DFT results

- PtSSe, sheet, +1% biaxial strain in its plane: PW91 (remark: doubtful) ionization energy 6.39 eV
- CaP2Cr2O8 in R-3: PBE+U largest local spin magnetic moment μ_spin 3.790 μB
- PbZn4S5 in I-4m2, on the lattice of CdZn4S5: B3LYP calculated E_gap 2.39 eV
- alpha-Si3N4, -3% biaxial strain in the (0001) plane: DFT-PBE (remark: doubtful) strain-induced change in total energy 29.08 meV atom⁻¹
- FeCoPt2B4 in Pm, +0.8% biaxial strain in the (100) plane: DFT (LDA) first-shell B bond distance (max.) 2.252 Å, lattice strain perpendicular to the (100) planes -0.698 %
- CaSb2O6 in Fm-3m: SevenNet-0 (machine-learned potential) VRH shear modulus G 101.8 GPa, VRH-averaged elastic modulus E 252.6 GPa, single-crystal elastic constant C11 364.7 GPa, single-crystal elastic constant C12 61.52 GPa, single-crystal elastic constant C44 77.53 GPa, Poisson's ratio (Voigt–Reuss–Hill average) 0.241
- YBiSc2In2N6 in C2, at 2 GPa: DFT-PBEsol calculated smallest direct gap 1.410 eV
- AlBN2 in P3m1, -1.5% biaxial strain in the (0001) plane: DFT (r2SCAN) direction-averaged hole mass m_h (harmonic mean) 0.984 m0, strain-induced change in total energy 7.429 meV atom⁻¹, avg. in-plane stress (+ = tension) -10.01 GPa
- Ca2SiO4 in P63mc: r2SCAN+rVV10 (remark: doubtful: it includes the strain energy of another functional's geometry) energy difference ΔE with respect to the Pnma phase 239.3 meV atom⁻¹
- MgSnO2 in P4mm: LDA (VWN) (remark: doubtful) direction-averaged hole mass m_h (harmonic mean) 1.659 m0
- Hf2GeSiO8 in I-4: DFT-PBE theoretical density 7.932 g/cm^3, mean NN distance 1.798 Å, a-axis length 4.819 Å, unit-cell edge length c 10.56 Å, first-shell ⟨d⟩ at the Hf site 2.167 Å
- ThAu2 in P6/mmm, at 3 GPa: MACE-MPA-0 (machine-learned potential) single-crystal elastic constant C44 27.57 GPa, Poisson's ratio (Voigt–Reuss–Hill average) 0.383, longitudinal sound velocity v_l (polycrystalline) 3.488 km/s, speed of sound (shear waves, polycrystal) 1.520 km/s, elastic Debye temperature θ_D 181.3 K
- AlYO3 in P3m1: HSE06@PBE calculated E_gap 4.62 eV
- GaAl4P5 in Imm2: DFT-PBEsol calculated smallest direct gap 1.486 eV
- Si3C2Ge in P3m1: SCAN (remark: doubtful: it includes the strain energy of another functional's geometry) heat of formation 0.20 eV atom⁻¹
- Ge2SSe in Pmc21: rVV10 a-axis length 3.833 Å, lattice parameter b 4.483 Å, unit-cell edge length c 11.03 Å, theoretical density 4.489 g/cm^3, mean NN distance 2.513 Å
- IrCuAs2I2 in P21/c: DFT (LDA) lowest zone-centre optic mode frequency (negative when imaginary) -48.85 cm⁻¹
- KLi2PS4 in I-42m: MACE-MPA-0 (machine-learned potential) single-crystal elastic constant C44 15.30 GPa, Poisson's ratio (Voigt–Reuss–Hill average) 0.275, longitudinal sound velocity v_l (polycrystalline) 4.967 km/s, speed of sound (shear waves, polycrystal) 2.768 km/s, elastic Debye temperature θ_D 328.1 K
- rutile TiO2 in P42/mnm: WC (remark: without LO-TO splitting) top zone-centre optical mode 804 cm⁻¹; vs experiment: highest zone-centre phonon 24.78 THz, or 826.6 cm⁻¹ (rutile, B2g mode, Raman scattering)
- SnSSe, 2D sheet: DFT (r2SCAN) (remark: doubtful) ionization energy 6.27 eV
- TaCu in R-3m: PET-OMat-S (machine-learned potential) elastic Debye temperature θ_D 198.6 K
- Ga4Sb3Bi in P-43m, +2.4% biaxial strain in the (001) plane: DFT-PBE average DOS within approximately ±0.2 eV of the Fermi level 0.034 states/eV per atom, strain-induced change in total energy 7.063 meV atom⁻¹, avg. in-plane stress (+ = tension) 1.542 GPa
- SrCaNb2O6 in P4/mmm: DFT-PBE heat of formation -2.81 eV atom⁻¹
- cubic BaTiO3, -1% uniaxial strain along [001]: DFT-PBEsol mean atomic volume 12.5 Å³/atom; vs experiment: unstrained BaTiO3 (Pm-3m): volume 13.14 Å³/atom (298 K, diffraction)